Simulation summary

compound  symmetry  method  remark  result  expt.
MnB2  P6/mmm  DFT-PBEsol  -  highest magnetic moment on any atom 2.06 μ_B; μ0M 0.00 T; magnitude of the spin polarization at the Fermi level 0.00 %; energy of the lowest non-ferromagnetic order relative to the ferromagnetic state -50 meV per magnetic atom  ordered moment = 2.6 μB (for Mn, by neutron diffraction), saturation moment per atom = 0.0833 μB (AlB2 type, bulk magnetic measurements)
rhombohedral Hf₈In₄N₅  No. 166  DFT-r2SCAN  -  E_f -1.2 eV atom⁻¹  -
orthorhombic NbBBi  No. 63  DFT-r2SCAN  -  net magnetic moment μ 0.0 μB/atom  -
tetragonal AgHg₂GaSe₄  No. 82  DFT-HSE06  -  calculated minimum direct band gap 0.48 eV; calculated band gap including spin-orbit coupling 0.38 eV; mass density 6.82 g/cm3; energy relative to the most stable decomposition products 9 meV atom⁻¹  -
orthorhombic SnIr₂O₆  No. 51  DFT-r2SCAN  the magnetic order is undecided  highest magnetic moment on any atom 0.14 μ_B; μ0M 0.00 T; magnitude of the spin polarization at the Fermi level 0.00 %; energy of the lowest non-ferromagnetic order relative to the ferromagnetic state -2 meV per magnetic atom  -
tetragonal NaPt₂Al (001)  No. 123  r²SCAN+rVV10  -  γ_surf 0.8 J m-2  -
orthorhombic ScAl₃O₆  No. 33  PBE0  -  volume 10 Å3/atom  -
orthorhombic CoGaAl₂  No. 63  DFT-r2SCAN  -  volume 14 Å3/atom  -